{"compound": "Ta2V4AsP5", "space_group": "Cm", "method": "HSE", "remark": "doubtful: it includes the strain energy of another functional's geometry", "formation energy from the elements [eV atom⁻¹]": -0.92}
{"compound": "HfSnPtSe6", "space_group": "R3", "method": "r2SCAN+rVV10", "cell volume per atom [Å³ per atom]": 24.9}
{"compound": "Al2SbBi", "space_group": "P-4m2", "method": "r²SCAN", "length of lattice vector a [Å]": 4.431, "lattice parameter c [Å]": 6.273, "theoretical density [g/cc]": 5.188, "average nearest-neighbour interatomic distance [Å]": 2.702, "average distance d_avg from Al to the 4 nearest atoms [Å]": 2.714}
{"compound": "Sn4AsBr5", "space_group": "C2/m", "method": "HSE", "formation energy from the elements [eV atom⁻¹]": -0.60}
{"compound": "vacancy-ordered double perovskite rubidium hexachlorostannate", "system": "under uniaxial strain of -1% in the [001] direction", "method": "GGA-PBEsol", "ΔE vs. the undeformed cell [meV per atom]": 0.120, "applied uniaxial stress (σ > 0 for tension) [GPa]": -0.129}
{"compound": "Nb6NiGa", "space_group": "Pm-3", "method": "BLYP", "remark": "doubtful: it includes the strain energy of another functional's geometry", "formation energy from the elements [eV atom⁻¹]": -0.05}
{"compound": "Cs2KLaF6", "space_group": "Fm-3m", "method": "HSE", "calculated smallest direct gap [eV]": 8.072}
{"compound": "InAl4Sb5", "space_group": "Imm2", "method": "mTASK", "remark": "doubtful", "electron effective mass [m₀]": 0.30}
{"compound": "Sr2TeBr2", "space_group": "R-3m", "system": "under uniaxial strain of +2.25% in the [0001] direction, other dimensions fixed", "method": "DD-RSH-CAM", "calculated bandgap energy [eV]": 4.86}
{"compound": "YMn2GeSi", "space_group": "I4mm", "method": "PET-OMat-S (machine-learned potential)", "remark": "without LO-TO splitting", "highest optical phonon frequency at Γ [cm⁻¹]": 377}
{"compound": "CdAgCl3", "space_group": "P-31m", "method": "SevenNet-0 (machine-learned potential)", "remark": "without LO-TO splitting", "highest optical phonon frequency at Γ [cm⁻¹]": 225}
{"compound": "In5GaAs3PSb2", "space_group": "P1", "method": "r²SCAN", "length of lattice vector a [Å]": 6.151, "length of lattice vector b [Å]": 6.152, "lattice parameter c [Å]": 9.708, "theoretical density [g/cc]": 5.446, "average nearest-neighbour interatomic distance [Å]": 2.585, "minimum first-shell coordination distance d_min of Ga [Å]": 2.426}
{"compound": "PtNiAl2", "space_group": "Fm-3m", "method": "SevenNet-0 (machine-learned potential)", "remark": "without LO-TO splitting", "highest optical phonon frequency at Γ [cm⁻¹]": 206}
{"compound": "V4NiPd", "space_group": "Cmmm", "system": "(001)-plane biaxial strain: +3%", "method": "r²SCAN", "length of lattice vector a [Å]": 4.086, "length of lattice vector b [Å]": 12.43, "lattice parameter c [Å]": 3.103, "theoretical density [g/cc]": 7.772, "average nearest-neighbour interatomic distance [Å]": 2.559, "minimum first-shell coordination distance d_min of V [Å]": 2.556}
{"compound": "WRuIrCo", "space_group": "Pmmm", "method": "AM05", "formation energy from the elements [eV atom⁻¹]": -0.16}
{"compound": "Ag4Sn", "space_group": "C2/m", "method": "GGA-PBEsol", "electron-phonon resistivity at 300 K [μΩ·cm]": 8.0, "expt.": "Ag4Sn (Mg type (hP2), P63/mmc): resistivity 58.1 μΩ cm"}
{"compound": "Zr3Cu2", "space_group": "I4/mmm", "method": "GGA-PBEsol", "cell volume per atom [Å³ per atom]": 17.9}
{"compound": "LiInSe2 (lithium indium diselenide)", "space_group": "I41/amd", "method": "MS2", "remark": "doubtful: it includes the strain energy of another functional's geometry", "formation energy from the elements [eV atom⁻¹]": -0.83}
{"compound": "TiPb", "space_group": "Cmcm", "method": "HISS", "N(E) within ~0.2 eV of E_F [states/eV per atom]": 0.306, "average electron speed at the Fermi level [10⁵ m/s]": 3.649}
{"compound": "NaZnP", "space_group": "P63/mmc", "method": "SCAN", "formation energy from the elements [eV atom⁻¹]": -0.52}
{"compound": "Be2Hg2ZnS5", "space_group": "I-4m2", "system": "-3.6% uniaxial strain along [110]", "method": "HSE", "calculated bandgap energy [eV]": 1.99}
{"compound": "LaIr2Zn2B", "space_group": "P4/mmm", "method": "r²SCAN", "N(E) within ~0.2 eV of E_F [states/eV per atom]": 0.211, "polarization-averaged intraband plasma energy [eV]": 2.791, "in-plane Drude plasma frequency [eV]": 2.652, "c-axis unscreened plasma energy [eV]": 3.049, "ρ_0λ averaged over transport directions [10⁻¹⁶ Ω m²]": 33.89, "ab-plane ρ × λ [10⁻¹⁶ Ω m²]": 36.16}
{"compound": "CsLu2F7", "space_group": "Cmmm", "method": "r²SCAN", "remark": "doubtful: two programs disagree under PBEsol", "hole effective mass (harmonic mean over directions) [m₀]": 3.986}
{"compound": "Ta4CoSi", "space_group": "I422", "method": "r²SCAN", "cell volume per atom [Å³ per atom]": 15.7}
{"compound": "MgGa", "space_group": "P-6m2", "method": "TPSS", "N(E) within ~0.2 eV of E_F [states/eV per atom]": 0.372, "average electron speed at the Fermi level [10⁵ m/s]": 12.18}
{"compound": "ZnHgTeSe", "space_group": "Cm", "method": "HSE", "calculated bandgap energy [eV]": 0.66}
{"compound": "Mg2AuNi", "space_group": "P4/mmm", "method": "r²SCAN", "N(E) within ~0.2 eV of E_F [states/eV per atom]": 0.448, "average electron speed at the Fermi level [10⁵ m/s]": 7.181, "polarization-averaged intraband plasma energy [eV]": 6.984, "in-plane Drude plasma frequency [eV]": 6.904, "c-axis unscreened plasma energy [eV]": 7.142, "ρ_0λ averaged over transport directions [10⁻¹⁶ Ω m²]": 8.502}
{"compound": "Cs2SnF3Br", "space_group": "I4mm", "method": "SevenNet-0 (machine-learned potential)", "lowest ω_opt(Γ) (< 0 if imaginary) [cm⁻¹]": -116.1}
{"compound": "B3As2Sb", "space_group": "Imm2", "system": "under uniaxial strain of +1.5% in the [010] direction", "method": "r²SCAN", "cell volume per atom [Å³ per atom]": 15.3}
{"compound": "Zr5TiZn2In4", "space_group": "I4/mmm", "method": "BEEF-vdW", "formation energy from the elements [eV atom⁻¹]": -0.24}
{"compound": "Hg2Ge2N3As", "space_group": "C2", "method": "PET-OMat-S (machine-learned potential)", "bulk modulus B [GPa]": 51}
{"compound": "ReO3-type tungsten trioxide", "system": "(111)-plane biaxial strain: +1.2%", "method": "r²SCAN", "cell volume per atom [Å³ per atom]": 13.8, "expt.": "unstrained WO3 (P21/c): volume 13.22 Å³/atom (diffraction)"}